B4NPAs2 [No. 115]; MACE-MPA-0 (machine-learned potential) (remark: doubtful: it relaxed to a cell whose proportions differ from the given one's by over 8%; without LO-TO splitting); highest-frequency Γ mode without LO–TO splitting 771 1/cm
Fe5Al6 [Immm]; EAM (force field) (remark: without LO-TO splitting); highest-frequency Γ mode without LO–TO splitting 300 1/cm
Li6UO6 [No. 166]; DFT-r2SCAN (remark: without LO-TO splitting); highest-frequency Γ mode without LO–TO splitting 719 1/cm
MnAu3 [No. 139]; DFT-PBEsol (remark: not the ground state; without LO-TO splitting); highest-frequency Γ mode without LO–TO splitting 170 1/cm
Co3CuAg4 [No. 123]; SevenNet-0 (machine-learned potential) (remark: without LO-TO splitting); highest-frequency Γ mode without LO–TO splitting 185 1/cm
C2H6N4Se2 [No. 14]; rVV10 (remark: without LO-TO splitting); highest-frequency Γ mode without LO–TO splitting 3266 1/cm
NaRuS2 [No. 164]; DFT-PBEsol (remark: without LO-TO splitting); highest-frequency Γ mode without LO–TO splitting 316 1/cm
FeMoS4Cl [No. 129]; rVV10 (remark: without LO-TO splitting); highest-frequency Γ mode without LO–TO splitting 428 1/cm
Fe3InCd2 [No. 123]; DFT-PBEsol (remark: without LO-TO splitting); highest-frequency Γ mode without LO–TO splitting 229 1/cm
ZnSnSe [P3m1]; PET-MAD-S 1.6 (machine-learned potential) (remark: without LO-TO splitting); highest-frequency Γ mode without LO–TO splitting 155 1/cm
ordered Hg0.5Cd0.5Se0.5Te0.5 [No. 31]; SevenNet-l3i5 (machine-learned potential) (remark: without LO-TO splitting); highest-frequency Γ mode without LO–TO splitting 165 1/cm
BaAl2ZrO6 [R32]; rigid-ion Morse (force field) (remark: without LO-TO splitting); highest-frequency Γ mode without LO–TO splitting 866 1/cm
Al2CS [No. 115]; PET-OMat-S (machine-learned potential) (remark: without LO-TO splitting); highest-frequency Γ mode without LO–TO splitting 695 1/cm
HgGa2SSe3 [No. 1]; PET-OMat-S+D3(BJ) (machine-learned potential) (remark: without LO-TO splitting); highest-frequency Γ mode without LO–TO splitting 327 1/cm
C6H11F6N2P [No. 14], P = 2 GPa; PET-OMat-S+D3(BJ) (machine-learned potential) (remark: without LO-TO splitting); highest-frequency Γ mode without LO–TO splitting 3270 1/cm
PtCuZn4 [No. 12]; DFT-PBEsol (remark: without LO-TO splitting); highest-frequency Γ mode without LO–TO splitting 210 1/cm
CO2 [No. 136], P = 3 GPa; DFT (LDA) (remark: without LO-TO splitting); highest-frequency Γ mode without LO–TO splitting 2373 1/cm; vs measured: CO2 (alpha-CO2 (cubic), Pa-3): highest zone-centre phonon 2344 cm⁻¹ (film, 65 K, infrared transmission spectroscopy)
BaCuPb2 [No. 63]; DFT-r2SCAN (remark: without LO-TO splitting); highest-frequency Γ mode without LO–TO splitting 149 1/cm
C6H2Cl2O4 [No. 14], P = 1.5 GPa; r2SCAN+D3(BJ) (remark: without LO-TO splitting); highest-frequency Γ mode without LO–TO splitting 3231 1/cm
Hf4C3N [No. 65]; MACE-MPA-0 (machine-learned potential) (remark: without LO-TO splitting); highest-frequency Γ mode without LO–TO splitting 677 1/cm
Pd7Tl [Fm-3m]; DFT-HSE06 (remark: without LO-TO splitting); highest-frequency Γ mode without LO–TO splitting 206 1/cm
VCu3 [No. 59]; DFT-HSE06 (remark: without LO-TO splitting); highest-frequency Γ mode without LO–TO splitting 273 1/cm
V2CSb [P63/mmc]; DFT-PBEsol (remark: without LO-TO splitting); highest-frequency Γ mode without LO–TO splitting 671 1/cm
MgCuP [No. 129]; BEEF-vdW (remark: without LO-TO splitting); highest-frequency Γ mode without LO–TO splitting 332 1/cm